Calculated properties

When rocksalt PrAs is calculated with PBE+D3, the V/N is 27.3 Å³/atom. When it is measured, the volume is 26.96 Å³/atom (diffraction). When Rb3Sb2Br9 in P-3m1 is calculated with r2SCAN0, the formation energy per atom is -1.31 eV per atom. When hexagonal Laves phase NbFe2 is calculated with optB88-vdW, the formation energy per atom is -0.16 eV per atom. Experimentally, NbFe2 (P63/mmc) has a formation enthalpy of -40.8 kJ/mol, or -0.141 eV/atom (C14 Laves (MgZn2 type), drop solution calorimetry). We ran HSEsol on Cs2Cd3Te4 in Ibam and found that its computed band-gap energy is 2.40 eV. Experiment gives it a band gap of 2.45 eV (direct). We ran rev-vdW-DF2 on NaBrO3 in P213 and found that its speed of sound for longitudinal waves is 4.12 km s⁻¹, its transverse sound velocity v_t is 2.38 km s⁻¹ and its T_Debye is 318 K. In experiments on it, the longitudinal speed of sound is 3.954 km/s (cubic, single crystal, 298 K, Hill average of single-crystal constants, adiabatic, ultrasonic pulse), the transverse speed of sound is 2.235 km/s (cubic, single crystal, 298 K, Hill average of single-crystal constants, adiabatic, ultrasonic pulse) and the Debye temperature is 300 K (300 K, from elastic constants, Hill average from single-crystal elastic constants, ultrasonic pulse). When C15 NbCr2 in Fd-3m is calculated with optB88-vdW, the K_0 is 231 GPa. Experiment gives it a bulk modulus of 229.4 GPa (experiment quoted from Chu et al. 1995). When Mn3O4 in I41/amd is calculated with vdW-DF3-opt2 (remark: without LO-TO splitting), the maximum zone-center phonon frequency (no LO-TO splitting) is 593 cm⁻¹. Measurements on it find a highest zone-centre phonon of 660 cm⁻¹ (tetragonal spinel, single crystal, 300 K, Raman scattering). We ran HSE06+D3 on ScCo2 in Fd-3m and found that its V/N is 14.1 Å³/atom. In the lab, it shows a volume of 13.63 Å³/atom (diffraction). We ran r2SCAN+D4 on Cs4Ge(P2Se6)2 in Pca21 and found that its cell parameter a is 14.463 Å, its b is 7.648 Å and its length of lattice vector c is 24.776 Å. Experimentally, it has a = 14.327, b = 7.62, c = 24.63 Å (293 K, diffraction, on the paper's own axes). When A15 V3Si in Pm-3n is calculated with rVV10, the cell parameter a is 4.713 Å. When it is measured, a = 4.722 Å (A15). We ran r2SCAN+D3 on KBiSe2 in R-3m and found that its computed band-gap energy is 1.50 eV. Experimentally, KBiSe2 (R-3m) has a band gap of 1.09 eV (powder, diffuse reflectance). When tetragonal KBH4 is calculated with HSE06+D3, the computed band-gap energy is 7.34 eV. When AgBiP2S6 in P-1 is calculated with DFT (r2SCAN) (remark: it relaxed far from the starting structure), the cell parameter a is 6.456 Å, the b is 7.349 Å, the length of lattice vector c is 9.812 Å, the α is 93.89 degrees, the unit-cell angle β is 90.29 degrees and the γ is 96.14 degrees. In the lab, it shows a = 6.383, b = 7.144, c = 9.537 Å (single crystal, 298 K, single-crystal X-ray diffraction, on the paper's own axes). When CsAg5Te3 in P42/mnm (geometry optimized at the r²SCAN+rVV10 level) is calculated with LAK, the computed lowest direct bandgap is 0.33 eV. We ran r2SCAN+rVV10 on V2GeC in P63/mmc (remark: without LO-TO splitting) and found that its maximum zone-center phonon frequency (no LO-TO splitting) is 671 cm⁻¹. We ran r2SCANh on ZnTe and found that its formation energy per atom is -0.62 eV per atom. Measurements on it find a formation enthalpy of -119.2 kJ/mol (zincblende, 298 K).